Calculated properties

According to PBE+D3(BJ), a 2D sheet of rhombohedral Cr2 Ge1 Si1 Te6 in R3 (1 layer thick) has a largest single-site spin moment (m_max) of 2.979 Bohr magnetons.
At the PBE level, triclinic As1 Cr1 K1 S7 Sb1 in P1 shows a largest single-site spin moment (m_max) of 2.491 Bohr magnetons.
According to PBE, a neutral Nb vacancy (site 1 of 2) in CaZrNb2O8 in C2 (24-atom cell) (remark: doubtful) has a largest single-site spin moment (m_max) of 0.945 Bohr magnetons.
According to PBE, MnBi2Se4 in P-1 (remark: not the ground state) has a largest single-site spin moment (m_max) of 4.617 Bohr magnetons. As measured, MnBi2Se4 (C2/m) has an ordered moment of 3.45 μB (single crystal, for Mn, 4.2 K, single-crystal neutron diffraction).
According to PBE+D2, a sheet of tetragonal FeTe in P4/nmm (1 layer) has a largest single-site spin moment (m_max) of 2.167 Bohr magnetons.
At the LDA level, the (111) surface of L12 Pd3Fe in Pm-3m (11.0 Å film) shows a largest single-site spin moment (m_max) of 3.258 Bohr magnetons.
According to PBEsol, trigonal Eu1 P2 Zn2 in P-3m1 has a largest single-site spin moment (m_max) of 6.678 Bohr magnetons.
According to PBE, Ta substituting for Ti in TiSe2O6 in P21/c (1 in 4) has a largest single-site spin moment (m_max) of 0.252 Bohr magnetons.
At the PBEsol level, K2NiO2 in I4/mmm (under -1% of biaxial strain in the (001) plane) shows a largest single-site spin moment (m_max) of 1.200 Bohr magnetons.
According to r2SCAN, Al substituting for Be in NaBeSb in P63/mmc (under -1.6% of biaxial strain in the (0001) plane, 1 in 8) has a largest single-site spin moment (m_max) of 0.076 Bohr magnetons.
According to PBEsol, monoclinic Cr1 Li1 S2 in C2/m has a largest single-site spin moment (m_max) of 2.656 Bohr magnetons. In experiments on Cr1 Li1 S2 (P-3m1), the ordered moment is 2.26 μB (for Cr, by neutron scattering).
At the PBEsol level, the (110) surface of CrTaO4 in I41md (9.3 Å film) shows a largest single-site spin moment (m_max) of 2.269 Bohr magnetons.
At the LDA level, a 2D sheet of BiI3-type FeCl3 (thickness of 3 layers) (remark: not the ground state) shows a largest single-site spin moment (m_max) of 3.672 Bohr magnetons.
According to LDA+U, tetragonal Cd1 Cu2 F8 Zn1 in I422 has a largest single-site spin moment (m_max) of 0.771 Bohr magnetons.
At the r2SCAN level, C substituting for As in a sheet of BAs (1 in 16) shows a largest single-site spin moment (m_max) of 0.021 Bohr magnetons.
At the LDA level, a sheet of CrPSe4 in C2/m (1 layer) shows a largest single-site spin moment (m_max) of 3.181 Bohr magnetons.
According to PBE, MnFe2Co6Si3 in I4/mmm has a largest single-site spin moment (m_max) of 3.056 Bohr magnetons.
At the r2SCAN level, InGaCuO4 in R3m shows a largest single-site spin moment (m_max) of 0.688 Bohr magnetons.
According to PW91, a 2D sheet of Br5 Cl1 Cr2 has a largest single-site spin moment (m_max) of 3.121 Bohr magnetons.
According to PBEsol, a neutral phosphorus-site vacancy (site 2 of 2) in tetragonal Al4 As1 P3 in P-4m2 ((001)-oriented, in-plane biaxial strain of +1.5%, supercell size 32 atoms) has a largest single-site spin moment (m_max) of 0.057 Bohr magnetons.
According to HSE06, the (11-20) face of rhombohedral Cr1 Cu1 S2 in R3m (t_film = 7.0 Å) has a largest single-site spin moment (m_max) of 3.178 Bohr magnetons.
At the PBEsol level, the (11-20) face of hexagonal Co2 Fe1 in P-6m2 (t_film = 7.3 Å) shows a largest single-site spin moment (m_max) of 2.893 Bohr magnetons.
At the r2SCAN+D3(BJ)-ATM level, a neutral phosphorus-site vacancy (site 3 of 5) in rhombohedral Al1 Ga3 In1 P5 in R3m (calculated in a cell of 40 atoms) shows a largest single-site spin moment (m_max) of 0.064 Bohr magnetons.
At the PBE+U level, the (0001) face of rhombohedral Fe2 O3 in R-3c (t_film = 8.9 Å) shows a largest single-site spin moment (m_max) of 4.172 Bohr magnetons.
At the LDA level, neutral aluminum on the antimony site (site 2 of 2) in rhombohedral Al5 P3 Sb2 in R3m (calculated in a cell of 40 atoms) shows a largest single-site spin moment (m_max) of 0.000 Bohr magnetons.
According to r2SCAN, rhombohedral Ni3 O6 Te1 in R3 (remark: not the ground state) has a largest single-site spin moment (m_max) of 1.653 Bohr magnetons. When Ni3 O6 Te1 (R3) is measured, the ordered moment is 1.93 μB (for Ni, taken as equal on the three Ni sites, at 1.5 K, by neutron diffraction, on a powder).
According to r2SCAN, a titanium-on-scandium substitution in tetragonal Co1 H5 Li1 Sc1 in P4/nmm (1 in every 4 substituted) has a largest single-site spin moment (m_max) of 0.199 Bohr magnetons.
According to r2SCAN, V substituting for Hf in HfGeO4 in C2/c (1 in 4) has a largest single-site spin moment (m_max) of 1.067 Bohr magnetons.
At the HSE06 level, tetragonal Cr1 N4 Ti3 in P4/mmm shows a largest single-site spin moment (m_max) of 2.846 Bohr magnetons.
At the PBE level, a neutral hydrogen interstitial in ReO3-type WO3 (calculated in a cell of 32 atoms) (remark: doubtful) shows a largest single-site spin moment (m_max) of 0.818 Bohr magnetons.
According to PBEsol, rhombohedral Cd1 Mn1 S2 in R3m has a largest single-site spin moment (m_max) of 4.079 Bohr magnetons.
At the mBJ level, ilmenite-type MnGeO3 in R-3 shows a largest single-site spin moment (m_max) of 4.595 Bohr magnetons. Experimentally, MnGeO3 (R-3) has an ordered moment of 4.6 μB (for Mn, at 4.2 K, by neutron diffraction, on a powder).